Calculated properties

1. antifluorite Li2Se (space group #225), uniaxial [111] strain of -2%: DFT-PBEsol a-axis lattice constant 5.929 angstrom, ρ_calc 2.960 g/cm^3, avg. NN distance rNN 2.540 angstrom, min. Se–1NN distance 2.540 angstrom, longest Se–X distance (X = first-shell neighbor) 2.577 angstrom, mean lateral strain ε_lat 0.384 %; vs lab value: unstrained Li2Se (Fm-3m): a = 6.017 Å (295 K), density = 2.91 g/cm³
2. Al2AsSb (space group #115), at 2 GPa: DFT-PBEsol a-axis lattice constant 4.147 angstrom, c-axis lattice parameter 5.866 angstrom, ρ_calc 4.125 g/cm^3, avg. NN distance rNN 2.508 angstrom, min. Al–1NN distance 2.475 angstrom, longest Al–X distance (X = first-shell neighbor) 2.608 angstrom